SrRu2O6 [P-31m], -3% biaxial strain in the (0001) plane / DFT (PBEsol) / energy relative to the unstrained cell 18.16 meV/atom / mean in-plane stress, positive in tension -6.872 GPa
cubic Bi1 Dy1 Pd1 [F-43m, No. 216] / hybrid DFT (HSE06) (remark: not the ground state) / net magnetic moment 1.66 μB per atom
tetragonal O2 Ti1 [I4/mmm, No. 139] / rigid-ion Morse (force field) / volume 24.2 Å³ per atom [expt.: O2 Ti1 (P42/mnm): volume 10.41 Å³/atom (diffraction)]
CdSc2ZrO [P4/mmm], on the lattice of MgSc2ZrO / DFT (PBEsol) / density of states within about 0.2 eV of the Fermi level 0.541 states/eV per atom / Drude plasma energy (mean over directions) 3.501 eV / Drude plasma energy (in the basal plane) 3.240 eV / Drude plasma energy (along c) 3.970 eV / resistivity times mean free path, ρλ (mean over directions) 16.04 10⁻¹⁶ Ω m² / resistivity times mean free path, ρλ (in the basal plane) 17.95 10⁻¹⁶ Ω m²
Be2Cd2Se3S [Cm] / DFT (r2SCAN) / lowest optical phonon at the zone centre (negative if imaginary) 39.99 cm⁻¹ / mean electronic relative permittivity 5.968 / long-wavelength refractive index (mean over directions) 2.443
rhombohedral As1 Cr1 F6 [R-3, No. 148] / hybrid DFT (HSE06) / formation energy -2.47 eV per atom
rhombohedral Cd2 Se1 Te1 [R3m, No. 160], +2% uniaxial deformation along [0001] / DFT (PBEsol) (remark: doubtful: the gap is so narrow that the bands may be crossed or inverted) / computed band gap 0.03 eV
Li3PSe4 [Pmn21], at 1.5 GPa / evGW0@r²SCAN / computed band gap 3.72 eV
orthorhombic Cu1 Mg1 O2 [Cmme, No. 67], -1.5% uniaxial deformation along [010] / DFT (PBEsol) (remark: without LO-TO splitting) / highest zone-center phonon frequency 567 cm⁻¹
rhombohedral Rb1 S1 Tl1 [R3m, No. 160] / DFT-LDA / computed band gap 1.45 eV
monoclinic Ge1 S3 Se1 Sn1 [Pm, No. 6] / DFT-LDA / computed smallest direct gap 0.370 eV
orthorhombic Pt1 Ru4 Ti3 [Pmmm, No. 47] / WC (remark: doubtful: it includes the strain energy of another functional's geometry) / formation energy -0.51 eV per atom
monoclinic Cu2 Ga2 Se3 Te1 [C2, No. 5], [100]–[010] shear strain: +3.6% / SCAN / computed band gap 0.38 eV
Cd2HgSe3 [Cm] / PET-OMAD-S (machine-learned potential) / volume 28.4 Å³ per atom
hexagonal Al2 Ca1 Ni3 [P6/mmm, No. 191], pressurized to 4 GPa / DFT-LDA / volume 13.8 Å³ per atom
NaLiSn2Br6 [R3] / hybrid DFT (HSE06) / computed band gap 3.60 eV
LaYSeP [R3m] / PET-MAD-S 1.6 (machine-learned potential) / bulk modulus 71 GPa
Hf2ZrN [Cmmm], +1.2% uniaxial strain along [010] / DFT (r2SCAN) / longest distance from N to its first shell of neighbours 2.419 Å / mean transverse strain -0.281 %
CdPb4S2Se3 [Imm2] / AM05 (remark: doubtful) / hole mass (harmonic mean over directions) 0.708 m_e
tetragonal F1 H2 Mg1 Rb1 [P4/mmm, No. 123] / r²SCAN+D3(BJ) / volume 13.3 Å³ per atom
trigonal Hf1 Ni2 P2 [P-3m1, No. 164] / hybrid DFT (HSE06) (remark: without LO-TO splitting) / highest zone-center phonon frequency 377 cm⁻¹
orthorhombic Al3 As1 P2 [Pmn21, No. 31], using the Ga3P2As cell parameters / DFT (PBEsol) / computed band gap 1.13 eV
orthorhombic K1 Rb1 Se1 [Pnma, No. 62] / hybrid DFT (HSE06) / highest zone-centre vibration of the computed cell 143.4 cm⁻¹
monoclinic Ni1 Pb1 Zr2 [P21/m, No. 11], using the Zr2NiGe cell parameters / r²SCAN+rVV10 / density of states within about 0.2 eV of the Fermi level 0.844 states/eV per atom
cubic F6 He2 Mg1 Ti1 [Fm-3m, No. 225] / SevenNet-l3i5 (machine-learned potential) / bulk modulus 96 GPa
tetragonal Al1 In1 P2 [I-42d, No. 122], +1.5% (001) biaxial strain / DFT-LDA / energy relative to the unstrained cell 3.414 meV/atom / mean in-plane stress, positive in tension 1.615 GPa
Al2InGa2As5 [Cm], -2.4% biaxial strain in the (010) plane / DFT (r2SCAN) / volume 23.1 Å³ per atom
orthorhombic Co5 Nb1 [Cmmm, No. 65], using the NbIr5 cell parameters / HSE12s / net magnetic moment 1.80 μB per atom
Ti2MoAl3 [P2/m] / hybrid DFT (HSE06) / computed band gap 0.00 eV
Ti2CGe MAX phase / DFT (PBEsol) / volume 13.0 Å³ per atom
tetragonal Ag1 Ca1 Si2 Zn1 [I-4m2, No. 119], (001) plane strained biaxially by +3%, remaining dimensions unchanged / DFT (r2SCAN) / mean distance to the nearest neighbour 2.629 Å / shortest distance from Ca to its first shell of neighbours 3.268 Å / longest distance from Ca to its first shell of neighbours 3.394 Å
tetragonal Au1 Mo1 V2 [P4/mmm, No. 123] / DFT (PBEsol) / elastic constant C13 162.5 GPa / elastic constant C33 295.1 GPa / elastic constant C44 72.02 GPa / Drude plasma energy (mean over directions) 4.595 eV / Drude plasma energy (in the basal plane) 4.567 eV / Drude plasma energy (along c) 4.652 eV